DFT results

hybrid DFT (HSE06) predicts that Sc₂Ir (I4/mmm, No. 139) has a lowest Γ-point phonon frequency excluding acoustic modes (imaginary reported as negative) of 146.3 cm⁻¹.

WC predicts that Sr2ZnTe2F2 (P-4m2) has a lowest Γ-point phonon frequency excluding acoustic modes (imaginary reported as negative) of 61.15 cm⁻¹.

DFT (PBEsol) gives Rb₂GaH₅ (I4mm, No. 107) a lowest Γ-point phonon frequency excluding acoustic modes (imaginary reported as negative) of -276.9 cm⁻¹, an ε∞ (isotropic average) of 3.164 and an orientationally averaged refractive index in the long-wavelength limit of 1.779.

DFT (r2SCAN) predicts that Rb2NaCaF6 (Fm-3m) (at 12 GPa) has a lowest Γ-point phonon frequency excluding acoustic modes (imaginary reported as negative) of -49.07 cm⁻¹.

EAM (force field) predicts that Ti₄W (I4/m, No. 87) has a lowest Γ-point phonon frequency excluding acoustic modes (imaginary reported as negative) of 137.6 cm⁻¹.

DFT (PBEsol) gives Mg2CdZn2Se5 (R3m) (+0.5% biaxial strain in the (0001) plane) a lowest Γ-point phonon frequency excluding acoustic modes (imaginary reported as negative) of 30.56 cm⁻¹.

DFT-LDA gives tellurium (Te) (P3₁21, No. 152) (under 0.5 GPa pressure) a lowest Γ-point phonon frequency excluding acoustic modes (imaginary reported as negative) of 78.09 cm⁻¹.

DFT (r2SCAN) predicts that cubic potassium zinc fluoride has a lowest Γ-point phonon frequency excluding acoustic modes (imaginary reported as negative) of 131.9 cm⁻¹, a lattice thermal conductivity at 300 K, averaged over x, y and z of 3.288 W m-1 K-1 and an isotropic average of the lattice thermal conductivity tensor at 300 K in the absence of isotopic disorder of 3.299 W m-1 K-1. In the lab, KZnF3 (Pm-3m) shows a thermal conductivity of 5.5 W/(m K) (295 K).

DFT (PBEsol) gives Ga4AlP2As3 (R3m) (-3% biaxial strain in the (0001) plane) a lowest Γ-point phonon frequency excluding acoustic modes (imaginary reported as negative) of 43.74 cm⁻¹.

DFT (PBEsol) gives MgPb₂S₂Se (I4/mmm, No. 139) (under 4 GPa pressure) a lowest Γ-point phonon frequency excluding acoustic modes (imaginary reported as negative) of 36.68 cm⁻¹, a lattice thermal conductivity at 300 K, averaged over x, y and z of 3.967 W m-1 K-1, a lattice thermal conductivity perpendicular to the c axis at 300 K of 4.676 W m-1 K-1 and an isotropic average of the lattice thermal conductivity tensor at 300 K in the absence of isotopic disorder of 3.981 W m-1 K-1.

DFT (r2SCAN) predicts that AsPO₄ (Cmcm, No. 63) (remark: doubtful: two programs disagree under PBEsol) has a lowest Γ-point phonon frequency excluding acoustic modes (imaginary reported as negative) of -102.0 cm⁻¹.

DFT (PBEsol) predicts that NaRa₂O₆Br (Fm3̄m, No. 225) (-1.5% isotropic strain within the (001) plane) has a lowest Γ-point phonon frequency excluding acoustic modes (imaginary reported as negative) of 90.78 cm⁻¹.

DFT (r2SCAN) gives SbPSe (Immm, No. 71) a lowest Γ-point phonon frequency excluding acoustic modes (imaginary reported as negative) of -71.29 cm⁻¹.

hybrid DFT (HSE06) predicts that Ba₃SnS₄ (Pmm2, No. 25) has a lowest Γ-point phonon frequency excluding acoustic modes (imaginary reported as negative) of 19.83 cm⁻¹.

DFT (r2SCAN) gives Ga₂InB₂P₅ (Cm, No. 8) a lowest Γ-point phonon frequency excluding acoustic modes (imaginary reported as negative) of 71.09 cm⁻¹.

PET-OMAD-S (machine-learned potential) gives SrMgAg₅ (I4̄m2, No. 119) (uniaxial [001] strain of +1.5%, laterally clamped) a lowest Γ-point phonon frequency excluding acoustic modes (imaginary reported as negative) of 63.63 cm⁻¹.

DFT (r2SCAN) predicts that CdZnSSe (P63mc) has a lowest Γ-point phonon frequency excluding acoustic modes (imaginary reported as negative) of 32.66 cm⁻¹, a lattice thermal conductivity at 300 K, averaged over x, y and z of 9.759 W m-1 K-1, a lattice thermal conductivity perpendicular to the c axis at 300 K of 10.71 W m-1 K-1, a phonon thermal conductivity along the c-axis at 300 K of 7.851 W m-1 K-1 and an isotropic average of the lattice thermal conductivity tensor at 300 K in the absence of isotopic disorder of 10.19 W m-1 K-1.

DFT (r2SCAN) predicts that ZnScInSSe₃ (P1, No. 1) has a lowest Γ-point phonon frequency excluding acoustic modes (imaginary reported as negative) of 67.01 cm⁻¹, an ε∞ (isotropic average) of 5.933 and an orientationally averaged refractive index in the long-wavelength limit of 2.436.

DFT (PBEsol) predicts that Zr₂GaN (R3m, No. 160) has a lowest Γ-point phonon frequency excluding acoustic modes (imaginary reported as negative) of 110.0 cm⁻¹, a basal-plane ρe-ph at 300 K of 24.83 μΩ cm, a c-axis electron-phonon resistivity at 300 K of 48.91 μΩ cm, a λep of 0.392 and an electronic mean free path ℓ at 300 K of 6.191 nm.

rVV10 gives Ti₃Se₃S₂Te (P1, No. 1) a lowest Γ-point phonon frequency excluding acoustic modes (imaginary reported as negative) of 88.44 cm⁻¹.

DFT (PBEsol) gives Mg4RhAu (P4/mmm) a lowest Γ-point phonon frequency excluding acoustic modes (imaginary reported as negative) of 53.17 cm⁻¹.

hybrid DFT (HSE06) gives Zn₂Ge (Fm3̄m, No. 225) (cell parameters taken from Zn₂Si) a lowest Γ-point phonon frequency excluding acoustic modes (imaginary reported as negative) of 145.9 cm⁻¹.

DFT (r2SCAN) gives Sc2AsO2 (I4/mmm) a lowest Γ-point phonon frequency excluding acoustic modes (imaginary reported as negative) of 47.42 cm⁻¹.

PET-MAD-S 1.6 (machine-learned potential) gives CsGaF4 (P4/mmm) a lowest Γ-point phonon frequency excluding acoustic modes (imaginary reported as negative) of 73.42 cm⁻¹.